Simulation summary

Task: estimate the DFT (r2SCAN) result for K2Li8TaNbO10 in P1 (-0.8% biaxial strain in the (010) plane) (remark: doubtful).
Answer: average electron effective mass 6.51 mₑ

Q: What does RPBE give for In₂PAs in P4̄m2, #115?
A: The Voigt–Reuss–Hill shear modulus is 26.84 GPa, the Hill-averaged Young's modulus is 68.25 GPa, the structural energy difference relative to the P3m1 form is -7.08 meV atom⁻¹, the νH is 0.272, the empirically estimated Vickers hardness is 4.053 GPa and the vL (polycrystal) is 4.242 km s⁻¹.

Q: What does PET-MAD-S 1.6 (machine-learned potential) give for elemental silicon (Si) (at 10 GPa)?
A: The cell volume per atom is 18 A^3/atom.
As measured, Si (Fd-3m) at ambient pressure has a volume of 20.02 Å³/atom (298 K, diffraction).

Q: What does r2SCAN+rVV10 give for GaAl₂Sb₃ in Imm2, #44?
A: The cell volume per atom is 29 A^3/atom.

Task: estimate the HSE06@PBE result for AlB₄N₅ in Cm, #8 (at 8 GPa).
Answer: calculated direct band gap 3.937 eV

Task: estimate the DFT-PBEsol result for Ga₂NbSbO₈ in Cm, #8 (on the lattice of Al2NbSbO8) (remark: without LO-TO splitting).
Answer: highest optical phonon frequency at Γ 978 cm⁻¹

Q: What does DFT (LDA) give for B₂NAs in P6̄m2, #187?
A: The formation enthalpy is 0.5 eV/atom.

Task: estimate the PET-MAD-S 1.6+D3(BJ) (machine-learned potential) result for W2Mo2S5Se3 in P3m1.
Answer: lowest optical phonon frequency at Γ (imaginary shown as negative) 15.16 cm⁻¹